Computed values

DFT-LDA run on Cs2Cd2OSe2 (C2/m) finished: hole mass (harmonic mean over directions) = 0.553 m_e
DFT (PBEsol) run on Ag2 Na4 O3 Rb2 S1 (Pm) finished: hole mass (harmonic mean over directions) = 1.887 m_e, shear modulus (Hill average) = 12.98 GPa, Young's modulus (Hill average) = 33.90 GPa, highest zone-centre vibration of the computed cell = 578.1 cm⁻¹, Poisson's ratio (Hill average) = 0.306, longitudinal speed of sound in a polycrystal = 3.574 km/s
rVV10 run on ordered Ga2Se2.5S0.5 (Cm) (remark: doubtful: the gap is so narrow that the bands may be inverted) finished: hole mass (harmonic mean over directions) = 0.578 m_e
r2SCAN+rVV10 run on ZnP2 (Pna21) finished: hole mass (harmonic mean over directions) = 0.403 m_e; vs observed: ZnP2 (P21/c): hole mass = 4.27 m_e (along a, exciton reflectivity and transmission spectra)
revTPSS run on Br6 Pb1 Rb1 Sb1 (P312) (remark: doubtful) finished: hole mass (harmonic mean over directions) = 4.318 m_e
DFT (PBEsol) run on ordered AlAs0.8Sb0.2 (Imm2) finished: hole mass (harmonic mean over directions) = 0.336 m_e, shear modulus (Hill average) = 36.97 GPa, Young's modulus (Hill average) = 93.80 GPa, Poisson's ratio (Hill average) = 0.269, Vickers hardness (empirical estimate) = 5.582 GPa
MS2 run on F6 Li1 Ru1 (P312) (remark: doubtful) finished: hole mass (harmonic mean over directions) = 4.845 m_e
r2SCAN meta-GGA run on Au2 Bi1 Na4 P1 (Amm2) finished: hole mass (harmonic mean over directions) = 0.400 m_e
DFT (PBEsol) run on Al1 Ga3 O8 Ti1 (Cm) finished: hole mass (harmonic mean over directions) = 2.943 m_e, shear modulus (Hill average) = 79.66 GPa, Young's modulus (Hill average) = 205.7 GPa, highest zone-centre vibration of the computed cell = 793.1 cm⁻¹, energy of mixing from Ga4TiO8 and Al4TiO8 in the C2/m structure = -1.739 meV/atom, Poisson's ratio (Hill average) = 0.291
DFT (PBEsol) run on Hf1 Ir1 Li1 Sn1 (F-43m) finished: hole mass (harmonic mean over directions) = 0.643 m_e, shear modulus (Hill average) = 81.90 GPa, Young's modulus (Hill average) = 209.5 GPa, elastic constant C11 = 226.5 GPa, elastic constant C12 = 123.5 GPa
r2SCAN meta-GGA run on Hf2TiSiC4 (P3m1) finished: hole mass (harmonic mean over directions) = 3.036 m_e
r2SCAN meta-GGA run on ordered Hg0.25Zn0.75Se (P3m1) finished: hole mass (harmonic mean over directions) = 0.279 m_e
LAK run on K1 O1 Rb1 (F-43m) (remark: doubtful) finished: hole mass (harmonic mean over directions) = 3.748 m_e
TASK run on InAl2P2Bi (Cm) (remark: doubtful) finished: hole mass (harmonic mean over directions) = 0.351 m_e
LMBJ run on InSiS3 (C2/m) finished: hole mass (harmonic mean over directions) = 1.387 m_e
rVV10 run on Au1 P1 S2 (Cm) finished: hole mass (harmonic mean over directions) = 0.846 m_e, shear modulus (Hill average) = 18.48 GPa, Young's modulus (Hill average) = 47.03 GPa, Poisson's ratio (Hill average) = 0.272
AM05 run on Ca4 Cl1 Sb1 Te2 (I4/mmm) finished: hole mass (harmonic mean over directions) = 0.505 m_e
r2SCAN meta-GGA run on Al2 Ga2 N1 P3 (C2) finished: hole mass (harmonic mean over directions) = 0.352 m_e
r2SCAN meta-GGA run on ordered Cd0.25Mg0.25Zn0.5Te (I-4) finished: hole mass (harmonic mean over directions) = 0.278 m_e
r2SCAN meta-GGA run on Cd2 Pb1 S2 Te1 (Imm2) finished: hole mass (harmonic mean over directions) = 0.819 m_e
r2SCAN meta-GGA run on Mg5S3SeTe (Imm2) (remark: doubtful) finished: hole mass (harmonic mean over directions) = 0.655 m_e
DFT (PBEsol) run on ordered Mg0.4Zn0.6S0.2Se0.8 (R3m) finished: hole mass (harmonic mean over directions) = 0.304 m_e, shear modulus (Hill average) = 22.07 GPa, Young's modulus (Hill average) = 58.88 GPa, elastic constant C11 = 96.04 GPa, elastic constant C12 = 43.62 GPa
DFT-LDA run on ordered Mg0.25Zn0.75Se0.75Te0.25 (R3m) finished: hole mass (harmonic mean over directions) = 0.246 m_e
r2SCAN meta-GGA run on Cl3 Na2 Tl1 (Immm) finished: hole mass (harmonic mean over directions) = 0.801 m_e
DFT-LDA run on H1 Li1 Rb2 Te1 (P4/mmm) finished: hole mass (harmonic mean over directions) = 0.498 m_e
r2SCAN meta-GGA run on Hg1 Pb1 Se2 (P3m1) (remark: doubtful) finished: hole mass (harmonic mean over directions) = 0.646 m_e
DFT (PBEsol) run on MgY2SiO6 (R-3) (remark: doubtful) finished: hole mass (harmonic mean over directions) = 1.962 m_e
r2SCAN+D3(BJ) run on GaAsSiS (P3m1) finished: hole mass (harmonic mean over directions) = 0.385 m_e
DFT-LDA run on As5 Ca5 P3 (Cm) finished: hole mass (harmonic mean over directions) = 0.477 m_e, energy of mixing from Ca5P8 and Ca5As8 in the C2/m structure = -23.56 meV/atom
r2SCAN meta-GGA run on Al7 As4 P2 Sb1 (R3m) finished: hole mass (harmonic mean over directions) = 0.301 m_e
r2SCAN meta-GGA run on Mg1 Pb2 Se4 Sn1 (C2/m) finished: hole mass (harmonic mean over directions) = 0.208 m_e
HSE12 run on As3 In5 S3 (Pmm2) finished: hole mass (harmonic mean over directions) = 0.223 m_e